crystal, symmetry, system, functional, remark, result, measured
Ge4Pb5Si7, #6, strained +5.4% in shear between [010] and [001], DFT-PBEsol, -, electronic density of states near the Fermi level (within about 0.4 eV) 0.240 states/eV per atom; strain energy per atom 3.489 meV/atom; shear stress 0.769 GPa, -
Hf5Ga3, P63/mcm, on the lattice of Y5Ga3, DFT-r2SCAN, -, electronic density of states near the Fermi level (within about 0.4 eV) 0.828 states/eV per atom, -
La5Pb3Zn, #193, -, r2SCAN+rVV10, -, electronic density of states near the Fermi level (within about 0.4 eV) 1.017 states/eV per atom, -
Ag3CdTi4Zr4, #107, fixed Zr4Ti4CuAg3 cell, rVV10, -, electronic density of states near the Fermi level (within about 0.4 eV) 0.938 states/eV per atom, -
Cr2N, #60, -, DFT-HSE06, -, electronic density of states near the Fermi level (within about 0.4 eV) 0.660 states/eV per atom, -
BFe3, #121, -2.4% isotropic strain within the (100) plane, MVS, -, electronic density of states near the Fermi level (within about 0.4 eV) 0.528 states/eV per atom; spin polarization ratio near the Fermi energy -34.84 %; maximum site-projected spin moment 2.502 μ_B, -
CoFe3Ta2, #194, -, DFT-PBEsol, -, electronic density of states near the Fermi level (within about 0.4 eV) 1.254 states/eV per atom; spin polarization ratio near the Fermi energy 5.05 %; maximum site-projected spin moment 0.995 μ_B, -
MoNb2Se8W, #6, +1% isotropic strain within the (001) plane, rev-vdW-DF2, -, electronic density of states near the Fermi level (within about 0.4 eV) 0.424 states/eV per atom; strain energy per atom 2.266 meV/atom; avg. in-plane stress (+ = tension) 1.909 GPa, -
Ni4Pd3Pt, #8, FM state, N12, -, electronic density of states near the Fermi level (within about 0.4 eV) 1.488 states/eV per atom; spin polarization ratio near the Fermi energy -50.07 %; maximum site-projected spin moment 0.742 μ_B, -
Ga3La5, #193, -, DFT (LDA), -, electronic density of states near the Fermi level (within about 0.4 eV) 1.262 states/eV per atom, -
AgAu3Bi2In2, #8, -, DFT-HSE06, -, electronic density of states near the Fermi level (within about 0.4 eV) 0.321 states/eV per atom, -
AlNi12P3, #123, -1.6% isotropic strain within the (100) plane, HISS, -, electronic density of states near the Fermi level (within about 0.4 eV) 0.344 states/eV per atom; strain energy per atom 5.856 meV/atom; avg. in-plane stress (+ = tension) -5.889 GPa, -
MoS6V2, #2, fixed V2MoSe6 cell, r2SCAN+rVV10, -, electronic density of states near the Fermi level (within about 0.4 eV) 0.398 states/eV per atom; spin polarization ratio near the Fermi energy 49.54 %; maximum site-projected spin moment 1.229 μ_B, -
Ge2Ir7Si2, #156, -, DFT-PBEsol, -, electronic density of states near the Fermi level (within about 0.4 eV) 0.547 states/eV per atom, -
Cr2GaN, R3m, spins ferromagnetic, AM05, -, electronic density of states near the Fermi level (within about 0.4 eV) 1.050 states/eV per atom; spin polarization ratio near the Fermi energy 3.84 %; maximum site-projected spin moment 0.104 μ_B, "Cr2GaN (P63/mmc): ordered moment = 1.56 μB (for Cr, 6 K, neutron powder diffraction)"
RhScSn, #62, -, v2-sregTM, -, electronic density of states near the Fermi level (within about 0.4 eV) 0.524 states/eV per atom, -
Hg5Mg2Se7, R-3m, -, DFT-PBEsol, -, electronic density of states near the Fermi level (within about 0.4 eV) 0.355 states/eV per atom, -
AgAu8Sn2, #12, -, DFT-PBEsol, -, electronic density of states near the Fermi level (within about 0.4 eV) 0.294 states/eV per atom, -
tetragonal spinel O4V2Zn, -, -, DFT-PBEsol, -, electronic density of states near the Fermi level (within about 0.4 eV) 0.620 states/eV per atom; maximum site-projected spin moment 1.536 μ_B, "ordered moment = 0.65 μB (for V, 1.8 K, neutron powder diffraction)"
Ge2Ni3Ti, #194, -1.6% strain applied along the [0001] axis, DFT (LDA), -, electronic density of states near the Fermi level (within about 0.4 eV) 0.700 states/eV per atom, -
C2Hf7N2Nb, #25, -, DFT-r2SCAN, -, electronic density of states near the Fermi level (within about 0.4 eV) 0.420 states/eV per atom, -
IrMoNb2O8, #44, -, DFT-r2SCAN, -, electronic density of states near the Fermi level (within about 0.4 eV) 0.169 states/eV per atom; spin polarization ratio near the Fermi energy 48.00 %; maximum site-projected spin moment 0.810 μ_B, -
Al8SiCN4S2, Amm2, -4.5% uniaxial strain along [100], DFT (LDA), -, electronic density of states near the Fermi level (within about 0.4 eV) 0.125 states/eV per atom, -
Hf10PdPt, #12, -, TM, -, electronic density of states near the Fermi level (within about 0.4 eV) 1.124 states/eV per atom, -
CGe2Sn3, #115, -, TASK, -, electronic density of states near the Fermi level (within about 0.4 eV) 0.089 states/eV per atom, -
Co9FeTi2, #123, -, PBEsol+SOC, -, electronic density of states near the Fermi level (within about 0.4 eV) 1.300 states/eV per atom; maximum site-projected spin moment 2.384 μ_B; magnitude of the largest atomic orbital magnetic moment 0.066 μ_B, -
CoIrF6, P3, -, DFT-PBEsol, doubtful, electronic density of states near the Fermi level (within about 0.4 eV) 0.615 states/eV per atom; energy relative to the R-3 ordering 23.54 meV/atom, -
BC3Ga4V8, #160, +1.6% isotropic strain within the (0001) plane, DFT-r2SCAN, -, electronic density of states near the Fermi level (within about 0.4 eV) 0.549 states/eV per atom; strain energy per atom 6.478 meV/atom; avg. in-plane stress (+ = tension) 5.141 GPa, -
Al3Au2GaMn2Rh4Ti4, #42, +3% strain applied along the [010] axis, r2SCAN+SOC, -, electronic density of states near the Fermi level (within about 0.4 eV) 0.371 states/eV per atom, -
Fe5PdPt6, #71, -, DFT-r2SCAN, -, electronic density of states near the Fermi level (within about 0.4 eV) 0.607 states/eV per atom; spin polarization ratio near the Fermi energy -46.40 %; maximum site-projected spin moment 3.418 μ_B, -
NbSeTa, #99, ordered P4mm structure with 54% unlike-atom pairs, HSE06+D3(BJ), -, electronic density of states near the Fermi level (within about 0.4 eV) 0.469 states/eV per atom, -
AlC3Ga2Mn3Sc6, #12, -0.8% strain applied along the [100] axis, DFT-PBEsol, -, electronic density of states near the Fermi level (within about 0.4 eV) 0.449 states/eV per atom; strain energy per atom 0.610 meV/atom; σ_uniaxial (tensile > 0) -1.610 GPa, -